DFT results

We ran SOGGA on ordered Mg0.75Cd0.25 in Fm-3m and found that its formation energy per atom is 0.0 eV atom⁻¹. In the lab, Mg3Cd (D019, P63/mmc) shows a formation enthalpy of -22 kJ/mol, or -0.058 eV/atom.
We ran r2SCAN+rVV10 on HfCuSiP in P4/nmm and found that its formation energy per atom is -0.7 eV atom⁻¹.
When BeCd3Se4 in I-42m (fixed BeZn3Se4 cell) is calculated with HSE, the computed minimum direct energy gap is 2.516 eV.
When Rb2KTlBr4 in P2/m (fixed Rb2KTlI4 cell) is calculated with GGA-PBEsol, the computed minimum direct energy gap is 3.659 eV.
We ran mBEEF on LaPdCuZn in R3m (-3.6% biaxial strain in the (11-20) plane, other dimensions held) and found that its density of electronic states g(E) within roughly 0.2 eV on either side of the Fermi level is 0.519 states/eV per atom and its mean Fermi speed is 5.343 10⁵ m/s.
When Bi3SbSe4Te2 in Cm is calculated with HSE06+D3(BJ), the formation energy per atom is -0.3 eV atom⁻¹.
We ran WC on 3R-LaCuO2 (remark: without LO-TO splitting) and found that its highest optical phonon frequency at Γ is 643 1/cm. In the lab, it shows a highest zone-centre phonon of 652 cm⁻¹ (3-layer polytype, powder, Raman).
When ordered AlP0.8Sb0.2 in Imm2 (fixed Ga5P4Sb cell) is calculated with r2SCAN+D3(BJ), the computed minimum direct energy gap is 0.814 eV.
We ran GGA-PBEsol on Pt2Te in P63/mmc (+4.5% strain along the [1-100] axis, no transverse cell relaxation) (remark: without LO-TO splitting) and found that its highest optical phonon frequency at Γ is 151 1/cm.
We ran DFT-LDA on NaNCO in R3m and found that its atomic volume is 13 Å³/atom. Measurements on NaNCO (R3m) find a volume of 13.93 Å³/atom (diffraction).
When Sn3Hg2PbS6 in P-31m is calculated with r2SCAN+rVV10, the formation energy per atom is -0.4 eV atom⁻¹.
We ran HISS on Al3BN2As2 in P3m1 and found that its density of electronic states g(E) within roughly 0.2 eV on either side of the Fermi level is 0.037 states/eV per atom.
When MgRh5 in R32 (ε_biax = +2.4% in the (0001) plane) is calculated with vdW-DF-cx, the density of electronic states g(E) within roughly 0.2 eV on either side of the Fermi level is 1.482 states/eV per atom, the strain energy Es is 18.80 meV/atom and the average in-plane normal stress (+ tensile, − compressive) is 8.424 GPa.
We ran r²SCAN on BaTi2P2 in I4/mmm and found that its ρ(300 K) is 41 μΩ-cm.
When CrFeCoSi in F-43m is calculated with vdW-DF-cx, the magnetization M is 0.7 μB per atom. Experiment gives CrFeCoSi (alloy, Fm-3m) a saturation moment per atom of 0.705 μB (saturation magnetization).
When chalcopyrite ZnGeP2 in I-42d is calculated with PET-MAD-S 1.6 (machine-learned potential), the atomic volume is 20 Å³/atom. When ZnGeP2 (I-42d) is measured, the volume is 20.05 Å³/atom (diffraction).